Simulation summary

ZrTaTc2 in Fm-3m
functional: PBEsol with the coupling to phonons
linear specific heat coefficient: 14.05 mJ/(mol K²)

OsGaAl in P4/nmm
functional: r²SCAN+rVV10
net magnetic moment μ: 0.00 μB per atom

HfH in #160
functional: r²SCAN, from the Fermi surface
mean plasma frequency: 3.11 eV

zircon-type LuPO4 in #141
functional: r2SCAN meta-GGA
volume per atom: 11.5 Å³ per atom
experiment: volume = 11.40 Å³/atom (diffraction)

Ti7Ru4Cu4 in #139
functional: DFT (PBE)
volume per atom: 14.3 Å³ per atom

Th2Hg in #140
functional: phonons alone in PBEsol, at 300 K
electron mean free path λ (300 K): 3.9 nm

SbAsTe3 in #164
functional: r2SCAN meta-GGA
effective electron mass mn* in the direction of lowest mass: 0.12 m₀
electron effective mass in the heaviest direction: 0.21 m₀
conduction-band density of states effective mass: 0.67 m₀
interband spacing to the next-higher band at the electron band edge: 0.44 eV
minimum CB to CB+1 separation ΔE_min around the CBM: 0.17 eV
minimum eigenvalue of the hole effective-mass tensor: 0.33 m₀

Hg2(CN2)Cl2 in #14
functional: r2SCAN meta-GGA
ΔHf: -0.11 eV atom⁻¹